DFT results

* BaZrO3 [No. 65]: DFT (PBEsol) formation energy -3.28 eV per atom; vs experiment: BaZrO3 (Pm-3m): formation enthalpy -1780 kJ/mol (298 K, Barin's thermochemical tables)
* Ta2W2Cu [No. 12]: r2SCAN+SOC formation energy 0.20 eV per atom
* ordered W0.5Mo0.5 [No. 11]: DFT (PBEsol) formation energy 0.00 eV per atom
* double perovskite Sr2AlTaO6: OFR2 formation energy -3.19 eV per atom
* CdSnGeO2Br2 [No. 8]: DFT (r2SCAN) (remark: doubtful: it includes the strain energy of another functional's geometry) formation energy -1.17 eV per atom
* CsNa2H3 [No. 71]: MACE-MPA-0 (machine-learned potential) formation energy -0.24 eV per atom
* KN3 [No. 166]: PET-OMat-S (machine-learned potential) formation energy -0.25 eV per atom; vs experiment: KN3 (I4/mcm): formation enthalpy -0.33 kcal/mol
* Sr2CaBN3 [No. 123]: MACE-MPA-0 (machine-learned potential) formation energy -1.03 eV per atom
* Hg2Zn4S3Te3 [P3m1]: DFT (PBEsol) formation energy -0.38 eV per atom
* Ca3S2Se [No. 164]: MS-B86bl formation energy -2.13 eV per atom
* ordered AgInSe0.5S0.5Te [No. 5]: AM05 (remark: doubtful: it includes the strain energy of another functional's geometry) formation energy -0.29 eV per atom
* NaScTiPbO6 [No. 146]: DFT (r2SCAN) formation energy -2.54 eV per atom
* InAlS3 [No. 161]: DFT (r2SCAN) formation energy -0.97 eV per atom
* Sn5Ge4Si3 [No. 8]: r2SCAN+SOC (remark: doubtful: it includes the strain energy of another functional's geometry) formation energy 0.15 eV per atom
* TaW2Ru [C2/m]: DFT (LDA) (remark: doubtful: it includes the strain energy of another functional's geometry) formation energy 0.02 eV per atom
* GaBiS4 [No. 65]: hybrid DFT (HSE06) formation energy 0.03 eV per atom